K2Li4LaAcAs4 (space group C2/m)
functional: LDA (VWN)
orientationally averaged effective hole mass (harmonic average): 0.344 m_e

iron monosilicide (space group Pm-3m, No. 221), +2% biaxial strain in the (111) plane
functional: rev-vdW-DF2
mean atomic volume: 10.7 Å^3/atom

Ca3SrTe2S2 (space group Cmmm, No. 65), +0.75% biaxial strain in the (001) plane
functional: DFT (PBEsol)
remark: without LO-TO splitting
top zone-centre optical mode: 260 cm⁻¹

MnP-type WP (space group Pnma)
functional: DFT (PBEsol)
intrinsic resistivity at 300 K: 34.7 μΩ-cm
experimental value: resistivity 40 μΩ cm (orthorhombic MnP-type (B31), single crystal, 295 K, four-probe resistivity)

SnZnSe2 (space group P63mc), on the lattice of SnZnS2
functional: DFT-LDA
average DOS within approximately ±0.2 eV of the Fermi level: 0.080 states/eV per atom

Li4HF3 (space group Pm-3m, No. 221)
functional: r2SCAN meta-GGA
lattice parameter a: 3.998 angstrom
density ρ: 2.228 g/cm3
mean nearest-neighbour distance: 1.999 angstrom

NiZr2Y (space group P4mm, No. 99)
functional: MACE-MPA-0 (machine-learned potential)
bulk elastic modulus: 80 GPa

GaSiSb (space group P-3m1, No. 164), on the lattice of GaGeSb
functional: DFT-LDA
calculated band gap: 0.00 eV

HgCd2SSe2 (space group P3m1, No. 156)
functional: HISS+SOC
mean atomic volume: 27.3 Å^3/atom

Ta3ZrW2 (space group P4/mmm), +2% uniaxial strain along [001]
functional: DFT (PBEsol)
remark: without LO-TO splitting
top zone-centre optical mode: 183 cm⁻¹

NiZn5O6 (space group C2/m, No. 12), +4.5% shear strain between [100] and [010]
functional: r2SCAN meta-GGA
max. atomic spin moment ms: 1.658 μB
energy relative to the unstrained structure: 4.916 meV per atom
shear stress σs: 3.642 GPa

BaPtSnSi2 (space group I4mm)
functional: HSE12s
average DOS within approximately ±0.4 eV of the Fermi level: 0.293 states/eV per atom
maximum phonon frequency at Γ (simulation cell): 299.7 cm⁻¹
enthalpy of mixing ΔH_mix from the I4mm end members BaPtSn3 and BaPtSi3: 50.28 meV per atom

LaNaTe2 (space group R3m, No. 160)
functional: DFT (PBEsol)
orientationally averaged effective hole mass (harmonic average): 0.515 m_e
Hill-averaged shear modulus GH: 10.62 GPa
polycrystalline Young's modulus (Hill): 28.34 GPa
C11: 53.48 GPa
C12: 18.80 GPa

Sc2Sn2S5 (space group P-3m1, No. 164)
functional: r²SCAN+rVV10
ΔHf: -1.40 eV per atom

Ca4N2ClI (space group R-3m, No. 166), -1.2% biaxial strain in the (11-20) plane
functional: DD-RSH-CAM+SOC
calculated lowest direct bandgap: 3.920 eV

InBaN (space group P4/nmm, No. 129)
functional: WC
lowest optical phonon frequency at Γ (imaginary shown as negative): 63.99 cm⁻¹

beta-tellurium(VI) oxide
functional: DFT (PBEsol)
mean atomic volume: 11.7 Å^3/atom
experimental value: volume 11.27 Å³/atom (diffraction)

B1 zirconium mononitride, +1.5% biaxial strain in the (111) plane
functional: r2SCAN meta-GGA
300 K lattice-scattering resistivity in the basal plane: 16.00 μΩ-cm
ρph(300 K) along c: 15.84 μΩ-cm
total EPC strength λ: 0.873
mean free path le of conduction electrons at 300 K: 4.481 nm
experimental value: unstrained ZrN (Fm-3m): resistivity 20 μΩ cm (ceramic), electron–phonon coupling constant 0.627 (by McMillan's formula from the critical temperature); unstrained ZrN (NaCl type, Fm-3m): resistivity 13.6 μΩ cm (298 K)

Tl3Pd2 (space group P-3m1, No. 164)
functional: DFT (PBEsol)
bulk elastic modulus: 83 GPa

TiV2Ga3 (space group Cmmm)
functional: HSE06 hybrid DFT
ΔHf: -0.41 eV per atom

GeBi2Te4 (space group R-3m, No. 166)
functional: optB88-vdW
calculated band gap: 0.64 eV
experimental value: band gap 0.18 eV

AuKRbAs (space group Ama2, No. 40)
functional: MACE-MPA-0 (machine-learned potential)
mean atomic volume: 32.4 Å^3/atom

PdCuZn4 (space group C2/m)
functional: r2SCAN meta-GGA
average DOS within approximately ±0.2 eV of the Fermi level: 0.262 states/eV per atom
direction-averaged Drude plasma frequency: 8.381 eV
(ρλ)_avg over directions: 8.275 10⁻¹⁶ Ω m²

Ca3CoC4 (space group C2/m)
functional: AM05
average DOS within approximately ±0.2 eV of the Fermi level: 0.306 states/eV per atom